Computed values

Task: estimate the DFT-LDA result for trigonal Sc₂N₃ (P3̄m1, #164) (remark: doubtful: it relaxed to a cell whose proportions differ from the given one's by over 8%; without LO-TO splitting).
Answer: highest optical phonon frequency at Γ 499 cm⁻¹

Q: What does HSE06 hybrid DFT give for monoclinic BiBaO₃ (C2/m, #12)?
A: The shortest Bi nearest-neighbour distance is 2.108 Å and the distance from Bi to its farthest first-shell neighbor is 2.312 Å.

Q: What does Stillinger-Weber (force field) give for rhombohedral Hg₂Cd₃SeTe₄ (R3m, #160)?
A: The lowest Γ-point phonon frequency excluding acoustic modes (imaginary reported as negative) is 25.97 cm⁻¹.

Q: What does r2SCAN meta-GGA give for CaCuTe2 (P4/mmm)?
A: The crystal density is 5.435 g/cm³, the average nearest-neighbour interatomic distance is 3.011 Å, the cell parameter a is 4.266 Å, the unit cell dimension c is 6.022 Å and the ⟨d⟩ from the Cu site to its 6 NNs is 3.015 Å.

Q: What does r2SCAN meta-GGA give for tetragonal InBP₂ (P4̄m2, #115)?
A: The ΔHf is 0.0 eV atom⁻¹.

Task: estimate the r2SCAN meta-GGA result for tetragonal Ni₅HfAs (P4/mmm, #123).
Answer: crystal density 10.06 g/cm³, average nearest-neighbour interatomic distance 2.420 Å, cell parameter a 3.714 Å, unit cell dimension c 6.546 Å and ⟨d⟩ from the Hf site to its 12 NNs 2.623 Å

Q: What does r2SCAN meta-GGA give for tetragonal MoTi (P4/nmm, #129)?
A: The crystal density is 7.405 g/cm³, the average nearest-neighbour interatomic distance is 2.712 Å, the cell parameter a is 3.144 Å, the unit cell dimension c is 6.524 Å and the ⟨d⟩ from the Ti site to its 8 NNs is 2.806 Å.

Q: What does r2SCAN meta-GGA give for orthorhombic Cu₂KPSe₄ (I222, #23)?
A: The cell volume per atom is 25 Å³ per atom.

Q: What does HSE06 hybrid DFT give for tetragonal TaYN₂O (P4mm, #99) (at 5 GPa)?
A: The cell volume per atom is 13 Å³ per atom.

Q: What does SevenNet-l3i5 (machine-learned potential) give for SnC (Imm2) (remark: doubtful: it includes the strain energy of another functional's geometry)?
A: The ΔHf is 1.4 eV atom⁻¹.

Task: estimate the rev-vdW-DF2 result for monoclinic CdSbO₂F (P2₁/m, #11) (-2% uniaxial strain along [010]).
Answer: cell volume per atom 16 Å³ per atom

Q: What does Stillinger-Weber (force field) give for monoclinic Zn₂Cd₅STe₆ (Cm, #8)?
A: The bulk modulus B is 50 GPa.

Q: What does r2SCAN meta-GGA give for tetragonal In₂Rh₄HfSi (P4/mmm, #123)?
A: The cell volume per atom is 16 Å³ per atom.

Task: estimate the GGA-PBEsol result for monoclinic MgSbTe₂Cl (C2/m, #12).
Answer: cell volume per atom 30 Å³ per atom

Task: estimate the HISS result for Li3TaNb2Co3Al3 (Cc).
Answer: theoretical Eg 0.7 eV

Task: estimate the r²SCAN+D3(BJ) result for rhombohedral CS₂ (R3̄c, #167) (at 1 GPa).
Answer: cell volume per atom 23 Å³ per atom

Q: What does GGA-PBEsol give for hexagonal Al₃Cu₂IrHf₃ (P6̄2m, #189) (at 12 GPa)?
A: The density of states within about 0.2 eV of the Fermi energy is 0.660 states/eV per atom.

Task: estimate the r2SCAN meta-GGA result for tetragonal SnCu₅Si (P4/mmm, #123).
Answer: cell parameter a 3.980 Å, unit cell dimension c 6.141 Å, crystal density 7.929 g/cm³ and average nearest-neighbour interatomic distance 2.455 Å

Task: estimate the AM05 result for Cr3Ge (Pm-3n).
Answer: ΔHf -0.2 eV atom⁻¹

Q: What does rMS-RPBEl give for trigonal GaZn₂Y₃ (P3̄m1, #164) (+1.6% biaxial strain in the (0001) plane)?
A: The density of states within about 0.2 eV of the Fermi energy is 0.817 states/eV per atom.

Task: estimate the PET-MAD-S 1.6 (machine-learned potential) result for tetragonal PbAuSeF (P4/nmm, #129) (remark: without LO-TO splitting).
Answer: highest optical phonon frequency at Γ 245 cm⁻¹

Q: What does rVV10 give for C7Cl5N (Pc)?
A: The ΔHf is 0.0 eV atom⁻¹.

Q: What does DFT-LDA give for Cr5Co (Cmmm)?
A: The cell volume per atom is 11 Å³ per atom.

Q: What does HISS give for tetragonal InCoHf₂ (P4/mmm, #123) (spins alternating (100) planes)?
A: The net magnetic moment μ is 0.0 Bohr magnetons per atom.

Q: What does r2SCAN meta-GGA give for Ge (P43212)?
A: The cell volume per atom is 21 Å³ per atom.
Measurements on it find a volume of 20.45 Å³/atom (diffraction).

Q: What does PET-OMAD-S (machine-learned potential) give for YSc2P3 (I4/mmm)?
A: The cell volume per atom is 20 Å³ per atom.

Q: What does r²SCAN+D3(BJ) give for monoclinic C₁₆H₆S₆ (C2/c, #15) (at 2 GPa)?
A: The distance from H to its farthest first-shell neighbor is 1.081 Å and the (V − V0)/V0 is -9.621 %.

Task: estimate the r2SCAN meta-GGA result for rhombohedral Bi₂Te₃ (R3̄c, #167).
Answer: crystal density 6.913 g/cm³, average nearest-neighbour interatomic distance 3.141 Å, cell parameter a 7.915 Å, unit cell dimension c 21.27 Å and ⟨d⟩ from the Bi site to its 6 NNs 3.148 Å
As measured, Bi2Te3 (tellurobismuthite, Bi2Te2S type, R-3m) has a density of 7.862 g/cm³ (298 K, X-ray diffraction).

Q: What does HSE06 hybrid DFT give for tetragonal Pd₆MnTa (P4/mmm, #123) (remark: doubtful: it includes the strain energy of another functional's geometry)?
A: The ΔHf is -0.6 eV atom⁻¹.

Task: estimate the GGA-PBEsol result for monoclinic Al₃Ga₂BAs₆ (Cm, #8).
Answer: ΔHf -0.2 eV atom⁻¹

Task: estimate the r²SCAN+D3(BJ) result for monoclinic C₃HFTe₃ (P2₁/c, #14) (at 4 GPa).
Answer: theoretical Eg 0.0 eV

Task: estimate the HSE06 hybrid DFT result for orthorhombic MoTa₂Ti (Immm, #71).
Answer: theoretical Eg 0.0 eV